Calculated properties

Compound; Space group; Case; Functional; Theoretical electronic band gap [eV]; expt.
AsNO; No. 145; at the lattice parameters of PNO; RS-DDH; 4.95; -
Cu2K2S4Th; No. 12; (100) biaxial strain, ε = +1%; hybrid DFT (HSE06); 2.05; unstrained Cu2K2S4Th (C2/m): band gap 2.17 eV (optical measurement)
Ga3AlPSb3; Pmm2; -; r²SCAN50; 2.82; -
GaMgSe2Te2Tl; No. 5; strained +3% in shear between [001] and [010]; DFT (PBEsol); 0.31; -
AlInGa2N2As2; Pm; -; hybrid DFT (HSE06); 0.48; -
Co2GaY3; No. 123; (001) biaxial strain, ε = -2.25%; hybrid DFT (HSE06); 0.00; -
YZr3; No. 187; -; hybrid DFT (HSE06); 0.00; -
Ac2Cs2S3Se; No. 6; uniaxially strained by +0.8% along [100]; r²SCAN+D4; 2.89; -
GaTa2; No. 194; -; DFT (r2SCAN); 0.00; -
HfSe3TeZr; No. 156; uniaxially strained by -0.75% along [1-100]; HSE06+D3(BJ); 0.00; -
AgInZn; No. 129; at the lattice parameters of AuAgIn; WC; 0.00; -
trirutile O6Ta2Zn; -; uniaxially strained by -3% along [001]; TASK; 4.01; unstrained O6Ta2Zn (Pbcn): band gap 4.36 eV